Simulation summary

Ba1 Cl1 O2 Sb1 (Cmcm, no. 63)
functional: DFT-PBEsol
volume per atom: 20.3 Å^3/atom
lab value: volume = 20.63 Å³/atom (diffraction)

C6 Ge5 Si3 (Cm, no. 8)
functional: r²SCAN+rVV10
near-Fermi-level density of states (DOS, window half-width ≈ 0.4 eV): 0.098 states/eV per atom

C1 N2 V1 Zr2 (Cm, no. 8)
functional: PET-OMat-S (machine-learned potential)
lowest optical-branch frequency at the BZ center (negative for an imaginary mode): 167.4 cm⁻¹

Al5 As1 Ga1 N5 (R3, no. 146)
functional: SG4
lowest optical-branch frequency at the BZ center (negative for an imaginary mode): 134.6 cm⁻¹